First-principles data

formula & symmetry & system & functional & remark & computed band gap E$_g$ [eV] & measured \\
\hline
Ca2PdSn & P4/mmm & - & hybrid DFT (HSE06) & - & 0.00 & - \\
CuAlSn$_2$O$_6$ & R3 & at 4 gigapascals & hybrid DFT (HSE06) & doubtful & 1.14 & - \\
Hf$_4$Si$_3$GeS$_4$ & I-42m & - & TM & - & 0.00 & - \\
NiAs-type ScTe & P63/mmc & +1% uniaxial strain along [1-100] & v2-sregTM & - & 0.00 & - \\
PtAg$_3$ & Pm-3m & - & HISS & - & 0.00 & - \\
Ti$_3$Au & P4/mmm & -1% isotropic strain within the (001) plane & BEEF-vdW & - & 0.00 & unstrained Ti3Au (A15, Pm-3n): band gap = 0 eV (a metal, no gap) \\
chalcopyrite silver aluminium diselenide & - & [100] axis strained uniaxially by -2% & DD-RSH-CAM & - & 2.83 & unstrained AgAlSe2 (I-42d): band gap = 2.55 eV \\
SrCaAg$_4$S$_4$ & C2/m & fixed BaCaAg$_4$S$_4$ cell & hybrid DFT (HSE06) & - & 1.73 & - \\
CaAgInSi2 & I-4m2 & - & hybrid DFT (HSE06) & - & 0.00 & - \\
HgIn4As4Te & R3m & - & DFT-PBEsol & - & 0.00 & - \\
MgLuAlO4 & Imma & +1% uniaxial strain along [010] & r2SCAN50 & - & 8.38 & - \\
Ga3Al2P3Sb2 & R3m & on the lattice of Ga3Al2P3As2 & MGGAC & - & 0.65 & - \\
Cd4Hg3S6Se & R3m & at 4 GPa & HISS+SOC & - & 1.02 & - \\
NaLiIn2Se4 & I-4 & - & WC & - & 1.49 & - \\
FeCo$_2$Sb & I4/mmm & -0.5% isotropic strain within the (001) plane & PBEsol+DMFT & - & 0.00 & - \\
MgAs$_2$ & I4$_1$22 & at 3 gigapascals & hybrid DFT (HSE06) & - & 1.56 & - \\